BiInS2 [P3m1] by PET-OMAD-S (machine-learned potential) → volume 37 Å³/atom
AlB4N4P [Cm], external pressure of 2.5 GPa by rev-vdW-DF2 → electron band mass 0.42 m_0
Co2Ta [Fd-3m], +1% equibiaxial strain in (111), other strain components zero by PBEsol (remark: doubtful) → average in-plane stress (tensile positive) 6.011 GPa
Ga2AlAsSb2 [I-4m2] by r2SCAN (remark: doubtful: the k-mesh, or the interpolation on it, may be too coarse) → DOS within ~0.2 eV of EF 0.341 states/eV per atom
BN [F-43m] by PBE → volume 6 Å³/atom; vs experimental value: volume = 5.91 Å³/atom (diffraction)
Co3CdO4 [P-4m2] by PET-OMat-S (machine-learned potential) (remark: not the ground state) → Hill-averaged shear modulus GH 25.99 GPa, Hill-averaged Young's modulus 72.56 GPa, C11 174.6 GPa, C12 77.12 GPa, C13 107.9 GPa, C33 120.8 GPa
AlGaS3 [C2/m] by r2SCAN → unit-cell edge length a 15.37 Å, unit cell dimension b 3.615 Å, lattice constant c 6.980 Å, ρ 3.388 g/cm^3, mean nearest-neighbour (NN) spacing 2.293 Å, conventional unit cell angle β 102.8 deg
stannite-type HgCu2SiTe4, (001) biaxial strain, ε = -2.4% by PBEsol → unit-cell edge length a 5.955 Å, lattice constant c 12.12 Å, ρ 6.691 g/cm^3, mean nearest-neighbour (NN) spacing 2.563 Å, d_min(Hg–first shell) 2.798 Å, largest Hg–ligand distance in the first coordination shell 2.798 Å; vs experimental value: unstrained HgCu2SiTe4 (stannite, I-42m): density = 6.551 g/cm³ (300 K, X-ray); unstrained HgCu2SiTe4 (tetragonal, I-42m): a = 6.095 Å
Zn2SbI [P-6m2] by PBEsol → volume 24 Å³/atom
TiSn2SiO8 [Cmm2] by SevenNet-0 (machine-learned potential) → K0 196 GPa
CuRh [P-6m2] by PBEsol (remark: doubtful: differences from other cells or methods may come from unequal k-meshes, smearings or other settings) → magnetic moment 0.0 μB/atom
MgPb2F6 [P-3m1], in the unit cell of Ca2MgF6 by LDA → calculated band gap Eg 4.2 eV
ordered CdAl1.5In0.5Se4 [C2] by HSE06@PBE → calculated band gap Eg 2.6 eV
NiCs2AsI [Ima2] by LDA → calculated band gap Eg 0.0 eV
PtZrS4 [C2/m], under uniaxial strain of -0.8% in the [001] direction by rVV10 (remark: without LO-TO splitting) → highest Γ-point phonon frequency 331 cm⁻¹
β-Zn2V2O7 [C2/m] by mBJ → electron band mass 2.02 m_0